PET-MAD-S 1.6 (machine-learned potential) run on B3NP2 in P3m1, trigonal (remark: without LO-TO splitting) finished: highest optical phonon frequency at Γ = 1018 cm^-1
SevenNet-l3i5 (machine-learned potential) run on Ba3MgSi8 in Cmmm, orthorhombic (remark: without LO-TO splitting) finished: highest optical phonon frequency at Γ = 372 cm^-1
DFT-PBEsol run on Mn3AlC in Pm-3m, cubic (remark: without LO-TO splitting) finished: highest optical phonon frequency at Γ = 764 cm^-1
DFT (LDA) run on RuCoAl2 in P4/mmm (remark: without LO-TO splitting) finished: highest optical phonon frequency at Γ = 394 cm^-1
PET-OMat-S (machine-learned potential) run on TiAuAg2 in P4/mmm, tetragonal (remark: without LO-TO splitting) finished: highest optical phonon frequency at Γ = 190 cm^-1
DFT-r2SCAN run on 4H-copper in P63/mmc, hexagonal (remark: without LO-TO splitting) finished: highest optical phonon frequency at Γ = 259 cm^-1
DFT-PBEsol run on titanium monosilicide (TiSi) in Pm-3m, cubic, under 1.5 GPa pressure (remark: without LO-TO splitting) finished: highest optical phonon frequency at Γ = 285 cm^-1
SevenNet-0 (machine-learned potential) run on titanium monosulphide (TiS) in P63/mmc, hexagonal (remark: without LO-TO splitting) finished: highest optical phonon frequency at Γ = 391 cm^-1
PET-OMAD-S (machine-learned potential) run on w-boron nitride in P63mc, hexagonal, +1.2% (0001) biaxial strain (remark: without LO-TO splitting) finished: highest optical phonon frequency at Γ = 1106 cm^-1; vs lab value: unstrained BN (hexagonal, AA' stacking, P63/mmc): highest zone-centre phonon = 1366 cm⁻¹ (Raman spectroscopy)
DFT-PBE run on ScCu2GaO4 in P-3m1, trigonal (remark: without LO-TO splitting) finished: highest optical phonon frequency at Γ = 713 cm^-1
r2SCAN+D4 run on trigonal Te in P3121, +4.5% shear strain between [1-100] and [0001] (remark: without LO-TO splitting) finished: highest optical phonon frequency at Γ = 142 cm^-1; vs lab value: unstrained Te (P3221): highest zone-centre phonon = 141 cm⁻¹ (Raman at room temperature)
DFT-PBEsol run on full-Heusler TiAlRu2 (remark: without LO-TO splitting) finished: highest optical phonon frequency at Γ = 333 cm^-1